Calculated properties

Within r2SCAN, In2SbTe [No. 123] is found to have a cell volume per atom of 29.1 Å3/atom. Sb replacing Ca in Na3LiCa2N2I2 [No. 69] (1 in 6) was studied in r2SCAN, where its calculated widest gap in the density of states around E_F equals 0.409 eV and its calculated gap between the highest occupied and lowest unoccupied levels equals 0.409 eV. As measured, Cd0.25Zn0.75S (alloy, P63mc) has a band gap of 3.2 eV (film, optical absorption). Within HSE06, As replacing S (next to 2 Cd and 2 Zn) in CdZn3S4 [No. 115] (12.5% As) (remark: doubtful) is found to have a calculated widest gap in the density of states around E_F of 1.692 eV, a net spin magnetic moment per cell of 0.333 μ_B and a maximum local spin moment of 0.109 μ_B. A neutral Ba-site vacancy (site 2 of 2) in Ba2PtNi [No. 160] (28-atom cell, from the pure elements) was studied in MACE-MPA-0 (machine-learned potential), where its defect formation energy equals 1.83 eV. W2CoNi2Si4 [No. 44] was studied in HSE06, where its electronic DOS in a window of about ±0.4 eV centered on the Fermi energy equals 0.314 states/eV per atom. Within HSE06, the (110) MgPtAs surface [No. 216] (6.4 Å film) (remark: doubtful) is found to have an electronic DOS in a window of about ±0.2 eV centered on the Fermi energy of 0.405 states/eV per atom. the (10-10) Sc3Pt2 surface [No. 164] (15.7 Å film) was studied in HSE06, where its calculated VBM–CBM gap equals 0.00 eV. Within r2SCAN, a neutral Ni-site vacancy in rocksalt NiO (32-atom cell, O-rich) (remark: not the ground state) is found to have a defect formation energy of -0.77 eV. The (101) surface of La2Sc4Ge3O2 [I4/mmm] (4.2 Å film) was studied in r2SCAN, where its work function Φ equals 2.59 eV. In the lab, Al4C3 (R-3m) shows a band gap of 3.0 eV (approximate value). Within DD-RSH-CAM, rhombohedral Al4C3 [No. 166] is found to have a calculated widest gap in the density of states around E_F of 2.312 eV and a calculated gap between the highest occupied and lowest unoccupied levels of 2.312 eV. The (10-11) surface of Ta6Al7 [R-3m] (8.7 Å film) was studied in PET-OMat-S (machine-learned potential), where its surface energy per unit area equals 1.91 J m⁻². A sheet of TlAsS2 [No. 2] (2 layers) was studied in rev-vdW-DF2, where its electron effective mass equals 0.35 m_e. Within r2SCAN, ZrTi2Fe3 [No. 123] is found to have a bulk modulus K of 188 GPa. Within r2SCAN, Ni replacing Zn in chalcopyrite-type ZnSnP2 (1 in 8) is found to have a substitutional energy of 0.91 eV. Within r2SCAN, La substituting for Y in Y3Sc2Sb3 [P63/mcm] (8.33% La) is found to have an a of 8.806 Å, a c of 6.153 Å, a mean dopant–neighbour distance over the 15 closest atoms of 3.586 Å and a relative change in volume per atom of 1.121 %. Within r2SCAN+D3(BJ), a sheet of TaPdNiTe3 [P21/m] (2 layers) is found to have a cleavage energy E_cl of 0.47 J m⁻².